Computed values

GGA-PBEsol predicts that FeMo2B2 [P4/mbm, #127] (biaxial ε_∥ = +2.4%, (110) plane) (remark: doubtful: two programs disagree under PBEsol) has an extinction coefficient at 589 nm of 3.769 and an extinction coefficient at 193 nm of 2.636.
r²SCAN+D3(BJ) gives C14H20MnN2O10 [P-1, #2] a lattice constant a of 5.349 Å, a lattice constant c of 9.920 Å, a density of 1.730 g/cm³ and a mean distance to the nearest neighbour of 1.131 Å. When it is measured, a = 5.419, b = 9.05, c = 10.044 Å (single crystal, 295 K, single-crystal diffraction, on the paper's own axes).
r²SCAN0 gives Pb3Si3N8 [P-6, #174] (in the Ge3Si3N8 lattice) a theoretical band gap of 2.24 eV.
EAM (force field) gives Ni8Al [I4/mmm] (remark: without LO-TO splitting) a highest zone-center phonon frequency of 327 cm⁻¹.
DFT-LDA predicts that AlZnHf2 [Pmmm, #47] has a formation energy of -0.29 eV per atom.
EAM (force field) gives Ti3Ta5 [Im-3m, #229] a bulk modulus of 153 GPa.
r²SCANh predicts that double perovskite ScNaCs2Cl6 [Fm-3m, #225] has a theoretical smallest direct gap of 5.283 eV.
HSE06+D3 gives C9H6FNO3S [P-1, #2] a theoretical band gap of 4.17 eV.
HSE06 hybrid DFT predicts that Al3NiPt [P3m1] has an elastic constant C33 of 326.7 GPa, an elastic constant C44 of 87.27 GPa, a Poisson's ratio (Hill average) of 0.264, a longitudinal speed of sound in a polycrystal of 5.945 km/s, a transverse speed of sound in a polycrystal of 3.368 km/s and an elastic Debye temperature of 454.4 K.
SevenNet-0 (machine-learned potential) gives WHfS2Te2 [P3m1, #156] (remark: doubtful: it includes the strain energy of another functional's geometry) a formation energy of -0.78 eV per atom.
DFT-LDA predicts that Ir3PuB2 [P6/mmm, #191] (biaxial ε_∥ = +2.4%, (0001) plane) has a net magnetic moment of 0.86 μB per atom.
MACE-MPA-0 (machine-learned potential) predicts that TaAu6Sb [P4/mmm] (on the lattice of TaPd6Sb) has a shear modulus (Hill average) of 34.82 GPa, a Young's modulus (Hill average) of 100.5 GPa, an elastic constant C11 of 323.9 GPa, an elastic constant C12 of 285.0 GPa, an elastic constant C13 of 274.5 GPa and an elastic constant C33 of 305.1 GPa.
GGA-PBEsol predicts that CuIr4Ti [F-43m, #216] (remark: without LO-TO splitting) has a highest zone-center phonon frequency of 314 cm⁻¹.
vdW-DF3-opt1 gives NaCl-type HgS a density of states within about 0.2 eV of the Fermi level of 0.482 states/eV per atom, a mean Fermi velocity of 5.813 10⁵ m/s, a shear modulus (Hill average) of 18.92 GPa, a Young's modulus (Hill average) of 52.55 GPa, an energy relative to the P3221 structure of 112.7 meV/atom and a Poisson's ratio (Hill average) of 0.389.
DFT-LDA predicts that MnAu2Sn [Fm-3m] has a net magnetic moment of 1.01 μB per atom.
GGA-PBEsol predicts that wurtzite AlN [P63mc] (+2.25% shear strain between [11-20] and [1-100]) has a mean electron effective mass of 0.29 electron masses.
GGA-PBEsol predicts that ZnPbSe2 [P4/mmm, #123] has a density of states within about 0.2 eV of the Fermi level of 0.323 states/eV per atom.
HSE06+D3 gives AgCaTeCl [R-3m, #166] a mean electron effective mass of 0.26 electron masses.
rVV10 predicts that 2H-WS2 [P63/mmc] (+2.4% shear strain between [1-100] and [0001]) has a theoretical smallest direct gap of 1.698 eV. Experimentally, unstrained WS2 (P63/mmc) has a smallest direct gap of 1.98 eV (300 K, A exciton transition energy, exciton binding not added).
SevenNet-0 (machine-learned potential) predicts that In5Ag2 [C2/m, #12] (remark: doubtful: it relaxed to a cell whose proportions differ from the given one's by over 8%) has a volume of 24.3 Å³ per atom.
r2SCAN meta-GGA predicts that SnIn2C [P63/mmc, #194] has a volume of 19.9 Å³ per atom.
SOGGA predicts that SnCu6 [R-3m, #166] has a volume of 12.7 Å³ per atom.
r2SCAN meta-GGA predicts that Ti2LaBaC5 [P4/mmm, #123] has a density of states within about 0.2 eV of the Fermi level of 0.428 states/eV per atom, a shear modulus (Hill average) of 57.23 GPa, a Young's modulus (Hill average) of 148.4 GPa, an elastic constant C11 of 259.9 GPa, an elastic constant C12 of 51.30 GPa and an elastic constant C13 of 82.41 GPa.
HSE06 hybrid DFT gives Ni2Ge [P63/mmc] a density of states within about 0.2 eV of the Fermi level of 0.364 states/eV per atom.